Calculated properties

At the PBE+D3(BJ) level, a sheet of hexagonal WS2 (tungsten disulfide) (P63/mmc) (1-layer slab) shows a cleavage energy Ecl of 0.56 J m-2. At the HSE06@PBE level, a neutral Zr-on-Hf antisite in a sheet of Hf2ZrS4Te2 (36-atom cell) shows a calculated largest energy gap near the Fermi level of 1.365 eV and a calculated HOMO-LUMO gap of 1.365 eV. In the lab, bulk In2O3 (Ia-3) shows an optical gap of 3.7 eV (roughly, the onset of strong absorption, above a weak onset, at an unstated temperature). According to GGA-PBE, the (10-11) face of corundum-type indium oxide (R-3c) (4.6 Å thick film) has a calculated smallest valence-to-conduction band gap at the same k-point of 1.039 eV. According to r²SCAN, Cs2Pd2PtSe4 (Fmmm) has a cell volume per atom of 29.7 Å³ per atom. At the GGA-PBEsol level, rhombohedral NaLiTaNbO6 (R3) (remark: doubtful: it includes the strain energy of another functional's geometry) shows a formation energy of -2.64 eV atom⁻¹. According to GGA-PBEsol, Fe substituting for Al in NaAlSi (P4/nmm) (under +0.75% of biaxial strain in the (001) plane, 1 in 8) has an energy of substitution of 0.58 eV. In the lab, ZnS (phase not stated) shows an electron affinity of 3.82 eV (300 K). At the HSE06@PBE level, the (11-20) face of wurtzite zinc sulfide (P63mc) (7.7 Å thick film) shows a conduction band minimum below the vacuum level of 3.31 eV. At the GGA-PBEsol level, the (11-20) face of rhombohedral InGaZnO4 (IGZO) (R3m) (5.0 Å thick film) (remark: doubtful: the cells may differ in a second way, such as a distortion that only some of them made, so their differences needn't come from the stated change) shows a γ_surf of 1.23 J m-2. According to GGA-PBE, neutral interstitial C in γ-molybdenum monocarbide (P-6m2) (carbon-rich, 36 atoms/cell) has an energy of formation of 3.55 eV. According to HSE, a Ta substitutional on W in trigonal WMoSe3Te (P3m1) (1-in-4 replacement) has a calculated largest energy gap near the Fermi level of 0.587 eV and a calculated HOMO-LUMO gap of 0.000 eV. According to PET-OMAD-S (machine-learned potential), the (100) face of orthorhombic ZrTiSi2 (Pmn21) (9.2 Å thick film) has a γ_surf of 2.03 J m-2. According to GGA-PBE, the (110) face of fluorite-type platinum dialuminide (Fm-3m) (6.3 Å thick film) has a work function of 4.54 eV.